With HSE, we obtain for IrWO4 (I41md) (remark: doubtful) a computed energy gap of 1.05 eV. With DFT-LDA, we obtain for TiSi2O6 (C2) a volume of 13.7 A^3/atom. Calculations on RbGaTe2 (I4/mcm) with BEEF-vdW yield a m<sub>h</sub>* (harmonic average over directions) of 0.723 m₀. With HSE03, we obtain for chalcopyrite BeGeN<sub>2</sub> a computed energy gap of 4.23 eV. Experiment gives BeGeN2 (Pmc21) a band gap of 4.9 eV (powder, diffuse reflectance). Calculations on intermetallic Zr<sub>3</sub>Sn (Pmmn, no. 59) with HSE yield a computed energy gap of 0.00 eV. As measured, Zr3Sn (A15, Pm-3n) has a band gap of 0 eV (a metal, no gap). With r²SCAN, we obtain for intermetallic RhNiMg<sub>2</sub> (P4/mmm, no. 123) a D(E) averaged from about 0.4 eV below to about 0.4 eV above E<sub>F</sub> of 0.443 states/eV per atom. Calculations on ZnLuGaSe2STe (P1) with optB88-vdW (remark: doubtful) yield an electron effective mass m* of 0.55 m₀. With HSE, we obtain for calcium magnesium germanide (CaMgGe) (P4/nmm, no. 129) a computed energy gap of 0.48 eV. Calculations on lithium aluminum oxide (LiAlO<sub>2</sub>) (I-42d, no. 122) with HSE yield a computed energy gap of 6.96 eV. With GGA-PBEsol, we obtain for silver indium telluride (AgInTe<sub>2</sub>) (P3m1, no. 156) a D(E) averaged from about 0.2 eV below to about 0.2 eV above E<sub>F</sub> of 0.175 states/eV per atom. With PET-MAD-S 1.6 (machine-learned potential), we obtain for intermetallic YZn<sub>2</sub>Al (R-3m, no. 166) a min. optical phonon freq. at Γ (imag. as negative) of 129.9 1/cm. With r²SCAN, we obtain for MoS3 (Imma) (+2% biaxial strain in the (001) plane, other dimensions held) an average nearest-neighbor distance ⟨d<sub>NN</sub>⟩ of 2.260 angstrom, a minimum distance from Mo to its nearest neighbors of 2.333 angstrom and a longest Mo–neighbour distance in the first coordination sphere of 2.434 angstrom. With GGA-PBEsol, we obtain for vanadium aluminum carbide (VAlC<sub>2</sub>) (P3m1, no. 156) a D(E) averaged from about 0.2 eV below to about 0.2 eV above E<sub>F</sub> of 0.403 states/eV per atom, a mean carrier speed at the Fermi energy of 3.443 10⁵ m/s, an isotropic shear modulus μ (Hill approximation) of 70.97 GPa, a modulus of elasticity (Hill average) of 189.1 GPa, a C11 of 297.0 GPa and a C12 of 208.0 GPa. Calculations on rubidium indium selenide (RbInSe) (Cmcm, no. 63) (uniaxially strained by +2% along [010]) with MACE-MPA-0 (machine-learned potential) yield a volume of 35.8 A^3/atom. With HISS, we obtain for MoV<sub>3</sub>S<sub>5</sub>Se<sub>3</sub> (P3m1, no. 156) (lattice fixed to that of W<sub>3</sub>MoS<sub>5</sub>Se<sub>3</sub>) a computed energy gap of 0.00 eV. Calculations on GaAl<sub>3</sub>N<sub>2</sub>As<sub>2</sub> (Cmm2, no. 35) with HSE yield a D(E) averaged from about 0.4 eV below to about 0.4 eV above E<sub>F</sub> of 0.103 states/eV per atom.